formula; space group; functional; cell parameter a [Å]; unit-cell parameter c [Å]; measured
tetragonal InPS4; #82; DFT (r2SCAN); 5.757; 9.043; a = 5.6, c = 9.02 Å (structure determination)